We ran PET-MAD-S 1.6+D3(BJ) (machine-learned potential) on ordered AuInSe₁.₅S₀.₅ (Pm, No. 6) and found that its shear modulus (Hill average) is 13.01 GPa, its Young's modulus (Hill average) is 32.84 GPa and its Poisson's ratio (Hill average) is 0.262.
We ran HSE06 on LaPdO₄ (P1̄, No. 2) and found that its shear modulus (Hill average) is 37.78 GPa, its Young's modulus (Hill average) is 99.35 GPa, its Poisson's ratio (Hill average) is 0.315, its longitudinal speed of sound in a polycrystal is 4.815 km/s, its transverse speed of sound in a polycrystal is 2.502 km/s and its elastic Debye temperature is 344.4 K.
We ran r2SCAN on zircon-type YVO₄ and found that its shear modulus (Hill average) is 53.35 GPa, its Young's modulus (Hill average) is 142.1 GPa, its elastic constant C11 is 254.5 GPa, its elastic constant C12 is 50.51 GPa and its elastic constant C13 is 88.77 GPa. Measurements on YVO4 (I41/amd) find a Young's modulus of 133 GPa, a C11 of 244.5 GPa (zircon, 300 K, ultrasonic), a C12 of 48.9 GPa and a C13 of 81.2 GPa.
When K₂AuAs (Cmcm, No. 63) is calculated with PBEsol, the shear modulus (Hill average) is 11.02 GPa, the Young's modulus (Hill average) is 28.50 GPa, the Poisson's ratio (Hill average) is 0.293, the longitudinal speed of sound in a polycrystal is 2.728 km/s and the transverse speed of sound in a polycrystal is 1.476 km/s.
When Mg2HgZnS4 (R3m) is calculated with PET-MAD-S 1.6 (machine-learned potential), the shear modulus (Hill average) is 20.18 GPa, the Young's modulus (Hill average) is 54.48 GPa, the elastic constant C11 is 92.12 GPa, the elastic constant C12 is 45.88 GPa, the elastic constant C13 is 40.90 GPa and the elastic constant C33 is 105.0 GPa.
We ran HSE06 on ScCo2Pb (Fm-3m) (remark: doubtful) and found that its shear modulus (Hill average) is 48.92 GPa, its Young's modulus (Hill average) is 123.6 GPa, its elastic constant C11 is 127.4 GPa, its elastic constant C12 is 67.00 GPa, its elastic constant C44 is 67.62 GPa and its Poisson's ratio (Hill average) is 0.264.
When Ga3PAsSb (C2221) is calculated with PET-OMAD-S (machine-learned potential), the shear modulus (Hill average) is 37.12 GPa, the Young's modulus (Hill average) is 92.90 GPa, the Poisson's ratio (Hill average) is 0.251, the Vickers hardness (empirical estimate) is 5.606 GPa, the longitudinal speed of sound in a polycrystal is 4.655 km/s and the transverse speed of sound in a polycrystal is 2.684 km/s.
When K₂SnTeO₆ (R3, No. 146) is calculated with PBEsol, the shear modulus (Hill average) is 31.99 GPa, the Young's modulus (Hill average) is 82.93 GPa, the elastic constant C11 is 160.3 GPa, the elastic constant C12 is 78.02 GPa and the elastic constant C13 is 26.15 GPa.
When YZn₃Ga₄ (P4/mmm, No. 123) is calculated with PET-OMat-S (machine-learned potential), the shear modulus (Hill average) is 23.37 GPa, the Young's modulus (Hill average) is 62.45 GPa, the elastic constant C11 is 87.91 GPa, the elastic constant C12 is 39.55 GPa, the elastic constant C13 is 54.46 GPa and the elastic constant C33 is 109.4 GPa.
When YHAt2 (P63/mmc) is calculated with rVV10, the shear modulus (Hill average) is 14.86 GPa, the Young's modulus (Hill average) is 38.02 GPa, the elastic constant C11 is 74.75 GPa, the elastic constant C12 is 23.39 GPa and the elastic constant C13 is 10.28 GPa.
We ran r2SCAN+rVV10 on ZnC₂N₂S₂ (C2/m, No. 12) and found that its shear modulus (Hill average) is 12.69 GPa, its Young's modulus (Hill average) is 32.63 GPa, its highest zone-centre vibration of the computed cell is 2183 cm⁻¹ and its Poisson's ratio (Hill average) is 0.286.
When Pd₇Tl (I4/mmm, No. 139) is calculated with GFN1-xTB (tight binding), the shear modulus (Hill average) is 22.17 GPa, the Young's modulus (Hill average) is 62.61 GPa, the elastic constant C11 is 135.4 GPa, the elastic constant C12 is 115.2 GPa, the elastic constant C13 is 107.6 GPa and the elastic constant C33 is 133.5 GPa.
We ran SevenNet-0 (machine-learned potential) on Cu₃PSe₄ (I4̄2m, No. 121) and found that its shear modulus (Hill average) is 15.09 GPa, its Young's modulus (Hill average) is 41.95 GPa, its elastic constant C11 is 74.86 GPa, its elastic constant C12 is 57.07 GPa, its elastic constant C13 is 56.94 GPa and its elastic constant C33 is 80.01 GPa.
When ZrRhPtAu (Pmmm, No. 47) is calculated with PET-MAD-S 1.6 (machine-learned potential), the shear modulus (Hill average) is 78.28 GPa, the Young's modulus (Hill average) is 205.6 GPa, the Poisson's ratio (Hill average) is 0.313, the longitudinal speed of sound in a polycrystal is 4.411 km/s, the transverse speed of sound in a polycrystal is 2.300 km/s and the elastic Debye temperature is 301.3 K.
When Cu2AlInSeSTe2 (P1) is calculated with PET-MAD-S 1.6+D3(BJ) (machine-learned potential), the shear modulus (Hill average) is 23.63 GPa, the Young's modulus (Hill average) is 62.72 GPa, the highest zone-centre vibration of the computed cell is 385.9 cm⁻¹, the energy of mixing from Cu2Al2SeSTe2 and Cu2In2SeSTe2 in the C2 structure is 3.454 meV/atom, the Poisson's ratio (Hill average) is 0.327 and the longitudinal speed of sound in a polycrystal is 4.129 km/s.
When Cs₂TaSBr₅ (I4mm, No. 107) is calculated with PBEsol, the shear modulus (Hill average) is 6.18 GPa, the Young's modulus (Hill average) is 15.73 GPa, the elastic constant C11 is 23.97 GPa, the elastic constant C12 is 4.76 GPa and the elastic constant C13 is 7.59 GPa.
When BeAu2SiTe4 (I-4) is calculated with PBEsol, the shear modulus (Hill average) is 24.47 GPa, the Young's modulus (Hill average) is 64.70 GPa, the elastic constant C11 is 84.00 GPa, the elastic constant C12 is 51.25 GPa and the elastic constant C13 is 49.95 GPa.
When Hf₃NbPd₂ (P4mm, No. 99) is calculated with PET-OMat-S (machine-learned potential), the shear modulus (Hill average) is 40.24 GPa, the Young's modulus (Hill average) is 110.1 GPa, the elastic constant C11 is 192.3 GPa, the elastic constant C12 is 102.4 GPa, the elastic constant C13 is 128.6 GPa and the elastic constant C33 is 149.5 GPa.
We ran PBEsol on HfZr₂GeO₈ (C2/m, No. 12) and found that its shear modulus (Hill average) is 101.7 GPa, its Young's modulus (Hill average) is 263.5 GPa, its Poisson's ratio (Hill average) is 0.295, its longitudinal speed of sound in a polycrystal is 7.288 km/s and its transverse speed of sound in a polycrystal is 3.930 km/s.
When AuCoS₂ (R3̄m, No. 166) is calculated with PBEsol, the shear modulus (Hill average) is 46.19 GPa, the Young's modulus (Hill average) is 123.5 GPa, the elastic constant C11 is 174.1 GPa, the elastic constant C12 is 68.80 GPa and the elastic constant C13 is 89.17 GPa.
When SrThCl₆ (R3̄, No. 148) is calculated with SevenNet-0 (machine-learned potential) (remark: doubtful: it relaxed to a cell whose proportions differ from the given one's by over 8%), the shear modulus (Hill average) is 4.00 GPa, the Young's modulus (Hill average) is 9.54 GPa, the elastic constant C11 is 9.95 GPa, the elastic constant C12 is 0.19 GPa, the elastic constant C13 is 4.14 GPa and the elastic constant C33 is 11.67 GPa.
We ran PBEsol on MgSO₄ (Pmn2₁, No. 31) and found that its shear modulus (Hill average) is 46.41 GPa, its Young's modulus (Hill average) is 116.2 GPa, its Poisson's ratio (Hill average) is 0.252, its longitudinal speed of sound in a polycrystal is 6.708 km/s and its transverse speed of sound in a polycrystal is 3.860 km/s.
When Al₅NP₄ (Imm2, No. 44) is calculated with GFN1-xTB (tight binding), the shear modulus (Hill average) is 37.58 GPa, the Young's modulus (Hill average) is 95.97 GPa, the Poisson's ratio (Hill average) is 0.277, the Vickers hardness (empirical estimate) is 5.674 GPa, the longitudinal speed of sound in a polycrystal is 7.248 km/s and the transverse speed of sound in a polycrystal is 4.025 km/s.
When ZrWNb₂N₄ (P3m1, No. 156) is calculated with MACE-MPA-0 (machine-learned potential), the shear modulus (Hill average) is 131.4 GPa, the Young's modulus (Hill average) is 342.7 GPa, the elastic constant C11 is 461.7 GPa, the elastic constant C12 is 183.0 GPa, the elastic constant C13 is 220.1 GPa and the elastic constant C33 is 456.7 GPa.